Computed values

zinc-blende indium monoantimonide in F-43m, No. 216 by PBE (remark: without LO-TO splitting) → highest phonon wavenumber at q = 0 (without LO–TO splitting) 164 cm^-1 [experiment: highest zone-centre phonon = 179.6 cm⁻¹ (zincblende, 300 K, polarized micro-Raman)]
monoclinic AlGa4PAs4 in Cm, No. 8 by GFN1-xTB (tight binding) (remark: without LO-TO splitting) → highest phonon wavenumber at q = 0 (without LO–TO splitting) 336 cm^-1